Simulation summary

| compound | symmetry | case | measured | method | remark | result |
|---|---|---|---|---|---|---|
| Sc2InAl3Mg3O12 | Cm | +1.5% biaxial strain in the (001) plane, other dimensions held | - | r2SCAN meta-GGA | - | conduction-band effective mass 0.42 m_0 |
| Co4Cu3 | P3m1 | +4.5% shear, axes [1-100] and [11-20] | - | DFT (PBEsol) | - | density of states N(E) averaged over approximately E_F ± 0.4 eV 0.805 states/eV per atom; near-E_F spin polarization -49.62 %; maximum atom-resolved spin moment 1.634 μ_B; E_strain 5.248 meV atom⁻¹; σ_shear 3.648 GPa |
| HfNbO6Sr2 | P4/mmm | - | - | DFT (PBE) | - | density ρ 6.516 g/cc; ⟨d_NN⟩ 2.210 Å; a-axis lattice constant 5.805 Å; lattice parameter c 4.103 Å; Hf-site bond length averaged over the 6 nearest neighbours 2.068 Å |
| BiSSb3Te5 | R3m | - | - | PBE+D3(BJ) | - | calculated electronic band gap 0.2 eV |
| zincblende cadmium sulphide | - | uniaxially strained by +1% along [001] | - | r2SCAN meta-GGA | - | E_strain 0.174 meV atom⁻¹; stress along the uniaxial loading direction (positive for tension) 0.272 GPa |
| CGeSi2 | R3m | uniaxially strained by +0.75% along [11-20] | - | DFT (PBE) | - | density of states N(E) averaged over approximately E_F ± 0.2 eV 0.210 states/eV per atom; E_strain 0.079 meV atom⁻¹; stress along the uniaxial loading direction (positive for tension) 0.597 GPa |
| Br5CsIPdRb | Imm2 | +4.5% shear, axes [010] and [100] | - | GLLB-SC | - | calculated electronic band gap 0.7 eV |
| MgHg2SeTe2 | P3m1 | - | - | PET-MAD-S 1.6 (machine-learned potential) | - | K_0 40 GPa |
| L10 NiPd | P4/mmm | - | - | DFT-LDA | - | density of states N(E) averaged over approximately E_F ± 0.4 eV 1.540 states/eV per atom; near-E_F spin polarization -53.08 %; maximum atom-resolved spin moment 0.781 μ_B |
| InN | F-43m | - | InN (P63mc): Debye temperature = 660 K (298 K) | DFT-LDA | - | transverse wave speed c_T in a polycrystalline solid 2.812 km/s; Debye temperature from elastic constants 378.3 K |
| barium tritelluride | P-421m | uniaxially strained by +2.4% along [100] | - | PET-OMat-S (machine-learned potential) | without LO-TO splitting | ω_max(Γ) 138 cm⁻¹ |
| Al2As2ScTa | F222 | - | - | DFT (PBEsol) | - | formation energy per atom -0.5 eV/atom |
| Na4HgSb2 | R-3m | - | - | WC | - | K_0 19 GPa |
| Se2TaTe2W | P3m1 | +1% isotropic strain within the (0001) plane | - | DFT (PBEsol) | - | density of states N(E) averaged over approximately E_F ± 0.2 eV 0.500 states/eV per atom |
| MoS8W3 | P-6m2 | - | - | PBE+D3(BJ) | - | directional harmonic mean hole mass ⟨1/m_h*⟩⁻¹ 0.668 m_0 |
| BaCaO6Zr2 | Pmm2 | - | - | RPBE | doubtful: it includes the strain energy of another functional's geometry | formation energy per atom -3.0 eV/atom |
| Hf3BC2 | I4/mmm | at 4 GPa | - | DFT (PBE) | - | density of states N(E) averaged over approximately E_F ± 0.2 eV 0.265 states/eV per atom |
| Ga4IrLa2Pd3 | P4mm | - | - | PET-MAD-S 1.6 (machine-learned potential) | - | lowest optical phonon frequency at Γ (imaginary shown as negative) 32.77 cm⁻¹ |
| 3C-silicon carbide | F-43m | - | smallest direct gap = 6.0 eV (3C, 298 K) | DFT (PBEsol) | - | calculated smallest valence-to-conduction band gap at the same k-point 4.443 eV |
| AgIrRu2 | Pmm2 | -0.5% isotropic strain within the (001) plane | - | DFT (PBEsol) | - | maximum first-shell Ru–neighbour separation r_max 2.923 Å; out-of-plane strain normal to (001) 0.487 % |
| HfNTi | Pmn21 | uniaxially strained by +2.4% along [010] | - | DFT (PBE) | - | a-axis lattice constant 3.135 Å; lattice parameter b 5.332 Å; lattice parameter c 5.044 Å; density ρ 9.469 g/cc; ⟨d_NN⟩ 2.143 Å; minimum first-shell distance around Hf 2.229 Å |
| Cd2GeO6Pb | R3 | - | - | LAK | doubtful: it includes the strain energy of another functional's geometry | formation energy per atom -1.4 eV/atom |
| CdMnS3Zn | Imm2 | - | - | DFT (PBEsol) | - | a-axis lattice constant 3.869 Å; lattice parameter b 3.886 Å; lattice parameter c 16.82 Å; density ρ 4.319 g/cc; ⟨d_NN⟩ 2.364 Å; minimum first-shell distance around Zn 2.330 Å |
| S2SeSn2Te | - | free-standing 2D crystal | - | RPBE | doubtful: the cells may differ in a second way, such as a distortion that only some of them made, so their differences needn't come from the stated change | WF 4.9 eV |
| CdZn2S3 | P63mc | - | - | revPBE | - | atomic volume 23 A^3/atom |
| SeTeW | - | free-standing 2D crystal | - | HSE06 hybrid DFT | - | calculated smallest valence-to-conduction band gap at the same k-point 1.901 eV |
| CaMnSe2 | I41/amd | - | - | PW91 | - | maximum atom-resolved spin moment 4.372 μ_B |
| Hf3O8Zr | I-42m | ε_biax = +2.4% in the (100) plane, all other strains zero | - | DFT (PBE) | doubtful | directional harmonic mean hole mass ⟨1/m_h*⟩⁻¹ 1.637 m_0; E_strain 12.40 meV atom⁻¹ |
| O6SnSr2Ti | I4/m | at 2 gigapascals | - | DFT (PBE) | - | volume change -1.271 % |
| TaSiC2 | P3m1 | - | - | DFT (PBEsol) | - | atomic volume 12 A^3/atom |
| 2H-WSe2 | P63/mmc | -2.25% biaxial strain in the (0001) plane | unstrained WSe2 (P63/mmc): highest zone-centre phonon = 310 cm⁻¹ (resonant Raman scattering) | PET-MAD-S 1.6+D3(BJ) (machine-learned potential) | without LO-TO splitting | ω_max(Γ) 319 cm⁻¹ |
| rutile TiO2 | P42/mnm | +2.4% biaxial strain in the (001) plane | - | DFT (PBEsol) | - | E_strain 12.33 meV atom⁻¹; avg. in-plane stress (+ = tension) 8.001 GPa |